DFT results

LDA gives RuSi2 (space group P4/mmm) an average volume per atom of 14.0 Å3/atom.
BEEF-vdW predicts that Ga2NP (space group P3m1) has a formation energy per atom of -0.19 eV/atom.
r2SCAN gives KAg2YCl6 (space group R-3) an average volume per atom of 30.0 Å3/atom.
PBEsol predicts that tetragonal scheelite BiVO4 (space group I41/a) (+1.5% biaxial strain in the (110) plane) has a min. optical phonon freq. at Γ (imag. as negative) of 50.96 cm-1, a ⟨ε∞⟩ of 7.096 and a mean long-wavelength refractive index of 2.664. Experimentally, unstrained BiVO4 (phase not stated) has a refractive index of 2.45 (single crystal, at 670 nm, mean refractive index).
r2SCAN gives CaNiF6 (space group R-3) (+1.5% uniaxial strain along [1-100]) (remark: without LO-TO splitting) a highest optical phonon frequency at Γ of 642 cm-1.
r2SCAN-L gives NiAs-type AlAs (space group P63/mmc) (-2.4% biaxial strain in the (0001) plane) (remark: doubtful) a strain energy of 9.472 meV/atom.
MACE-MPA-0 (machine-learned potential) predicts that HgMg4S2Te3 (space group R3m) has a min. optical phonon freq. at Γ (imag. as negative) of 20.82 cm-1.
MS0 gives L12 Pt3Sn (+2% biaxial strain in the (001) plane) an average volume per atom of 16.0 Å3/atom. Experiment gives unstrained Pt3Sn (Pm-3m) a volume of 16.00 Å³/atom (diffraction).
r2SCAN gives HfTiPd2W2 (space group Imm2) (+1.5% uniaxial strain along [010]) a theoretical bandgap of 0.00 eV.
LDA gives ordered Sn0.25Ge0.75C2 (space group P3m1) a density of states N(E) averaged over approximately EF ± 0.4 eV of 0.082 states/eV per atom.
PBEsol predicts that ScSn3C3N (space group Pm) (remark: without LO-TO splitting) has a highest optical phonon frequency at Γ of 644 cm-1.
HSE06 gives ScPd4AlGa2 (space group P4/mmm) a min. optical phonon freq. at Γ (imag. as negative) of 75.77 cm-1.
r2SCAN gives ordered Zn0.25Cd0.75Te (space group Amm2) a crystallographic density Dx of 5.374 g cm⁻³, a ⟨dNN⟩ of 2.746 Å, an a-axis length of 4.575 Å, a b lattice parameter of 11.24 Å, a c of 10.97 Å and an average nearest-neighbor distance around Zn (CN = 4) of 2.694 Å.
rev-vdW-DF2 predicts that rhombohedral MoS2 (at 2 GPa) has a volume change of -3.956 %.
PBEsol gives NiAlGe (space group F-43m) a density of states N(E) averaged over approximately EF ± 0.2 eV of 0.340 states/eV per atom and an average Fermi velocity of 8.987 10⁵ m/s.
WC predicts that MoCuNi2 (space group I4/mmm) (on the lattice of MoPtNi2) has a net magnetic moment μ of 0.00 μB/atom.